Task: estimate the HSE03 result for Al substituting for Ge (next to 2 S and 1 Se) in a sheet of Ge2SSe (12.5% Al).
Answer: work function 3.39 eV

Q: What does LDA give for the (11-20) surface plane of Al₃Ag [#187] (13.0 Å thick film)?
A: The work function is 4.21 eV.

Task: estimate the rev-vdW-DF2 result for the (010) surface plane of Hf₂CN [#12] (4.9 Å thick film).
Answer: work function 3.80 eV

Q: What does r²SCAN give for the (100) surface of Lu2Pd2Pb [P4/mbm] (3.8 Å film)?
A: The work function is 3.71 eV.

Q: What does GGA-PBEsol give for a (111)-oriented film of PtFe₃ (approximately 9 Å thick, with Os on the outermost Fe sites)?
A: The work function is 5.57 eV.

Q: What does rev-vdW-DF2 give for a sheet of graphite (C) [P63/mmc] (2 layers) (remark: doubtful)?
A: The work function is 4.45 eV.
As measured, C (graphene, P63/mmc) has a work function of 4.5 eV (monolayer, UPS).

Q: What does PBE+rVV10L give for the (101) surface plane of dinickel boride [#140] (4.8 Å thick film)?
A: The work function is 5.05 eV.

Task: estimate the LDA result for a 2D sheet of YCI [#12] (1-layer).
Answer: work function 4.67 eV

Q: What does HSE06 give for the (010) surface plane of PtTiSi [#62] (7.6 Å thick film)?
A: The work function is 4.63 eV.

Task: estimate the r²SCAN result for the (0001) surface plane of hcp copper (10.3 Å thick film).
Answer: work function 4.82 eV
When Cu (Fm-3m) is measured, the work function is 4.8 eV (surface before alkali metal deposition).

Task: estimate the LDA result for a (110)-oriented film of rhodium aluminide (ca. 8 Å thick).
Answer: work function 4.87 eV

Task: estimate the GGA-PBEsol result for the (100) surface plane of V₂Nb₃TaC₆ [#12] (4.6 Å thick film).
Answer: work function 4.27 eV

Task: estimate the GGA-PBE result for the (111) surface plane of thallium metal [#229] (9.2 Å thick film).
Answer: work function 3.33 eV
Experimentally, Tl (β, Im-3m) has a work function of 3.78 eV (polycrystal, 533 K, photoemission).

Task: estimate the LDA result for a 2D sheet of ferrous sulfide [#129] (2-layer) (remark: doubtful).
Answer: work function 5.09 eV

Task: estimate the GGA-PBE result for the (110) surface plane of bcc iron [#229] (22.0 Å thick film).
Answer: work function 4.79 eV
In the lab, it shows a work function of 5.05 eV (bcc, single crystal, (110) face).

Q: What does GGA-PBEsol give for the (100) surface of LaIrNiAs2 [P4/nmm] (8.7 Å film)?
A: The work function is 4.10 eV.

Q: What does LDA give for a 2D sheet of TaSTe [#160] (5-layer) (remark: doubtful)?
A: The work function is 4.46 eV.

Q: What does GGA-PBEsol give for the (0001) surface plane of 4H-elemental silver [#194] (7.3 Å thick film)?
A: The work function is 4.56 eV.
As measured, Ag (Fm-3m) has a work function of 4.7 eV (photoelectric).

Q: What does GGA-PBE give for the (11-20) surface plane of FeMgB₄ [#191] (4.5 Å thick film)?
A: The work function is 4.79 eV.

Q: What does WC give for a 2D sheet of GeSb₂Se₂Te₂ [#160] (2-layer) (remark: doubtful)?
A: The work function is 5.90 eV.

Task: estimate the GGA-PBE result for a (111) film of Pd (about 13 Å thick, with Au for the outermost Pd).
Answer: work function 5.19 eV

Q: What does GGA-PBE give for the (11-20) surface of MnHgTe2 [R3m] (6.8 Å film) (remark: not the ground state)?
A: The work function is 4.42 eV.

Q: What does GGA-PBEsol give for the (010) surface plane of titanium monosilicide [#65] (8.3 Å thick film)?
A: The work function is 3.65 eV.

Q: What does rVV10 give for a (111)-oriented film of chromium metal (approximately 11 Å thick, with Co on the outermost Cr sites)?
A: The work function is 4.76 eV.

Q: What does GGA-PBEsol give for a (10-10) film of CaGa2 (about 8 Å thick, with Sn for the outermost Ga)?
A: The work function is 4.58 eV.

Task: estimate the GGA-PBEsol result for the (0001) surface plane of Fe₆LiGe₄ [#166] (19.1 Å thick film).
Answer: work function 4.88 eV

Task: estimate the revPBE result for a 2D sheet of ordered W₀.₅Mo₀.₅Te₂ [#31] (2-layer) (remark: doubtful).
Answer: work function 4.38 eV

Task: estimate the GGA-PBE result for the (10-11) surface plane of Ag₄SrAs₂ [#166] (3.9 Å thick film).
Answer: work function 3.32 eV

Task: estimate the r²SCAN result for the (100) surface plane of D0a Ni₃Ta (4.3 Å thick film).
Answer: work function 4.94 eV

Task: estimate the vdW-DF-cx result for the (010) surface plane of Si₃CSn₂ [#44] (11.8 Å thick film).
Answer: work function 4.36 eV

Task: estimate the GGA-PBEsol result for the (110) surface of MnS [Fm-3m] (10.1 Å film).
Answer: work function 4.05 eV

Task: estimate the LDA result for the (11-20) surface plane of hexagonal molybdenum phosphide (4.9 Å thick film).
Answer: work function 4.86 eV